Computed values

- BaMoP2O8 [C2/m], -1% biaxial strain in the (001) plane: DFT-PBEsol length of lattice vector a 8.311 Å, lattice parameter b 5.214 Å, c-axis lattice parameter 7.837 Å, ρ 4.151 g/cm³, mean NN distance 1.678 Å, d_min(P–first shell) 1.520 Å; vs experimental value: BaMoP2O8 (C2/m): a = 8.211, b = 5.276, c = 7.816 Å (diffraction structure refinement, on the paper's own axes)
- Na5Sr2Bi3 [I4/mmm]: PET-OMat-S (machine-learned potential) lowest zone-center optical phonon frequency (negative if imaginary) 16.68 1/cm
- B1 N1 Ni1 P1 [P-6m2, #187], +2.4% biaxial strain in the (0001) plane: DFT-PBE (remark: doubtful) average Fermi velocity 2.687 10⁵ m/s
- ordered Cs0.25Rb0.75Au [P4/mmm, #123], P4/mmm order with 33% unlike pairs: DFT (LDA) cell volume per atom 30.7 Å³/atom
- CdZn2S2Se [P3m1], -2.4% biaxial strain in the (0001) plane: DFT-PBEsol cell volume per atom 21.3 Å³/atom
- Cd1 P2 [P21/c, #14]: DFT-PBE conduction-band effective mass 0.21 m_0
- Au1 O2 [I41/amd, #141]: DFT-PBEsol calculated electronic band gap 0.00 eV
- La2CoAlO6 [P4/mmm]: PET-OMat-S (machine-learned potential) G_VRH 113.0 GPa, E_Hill 279.6 GPa, stiffness matrix element C11 320.7 GPa, stiffness matrix element C12 101.3 GPa, stiffness matrix element C13 105.6 GPa, stiffness matrix element C33 328.9 GPa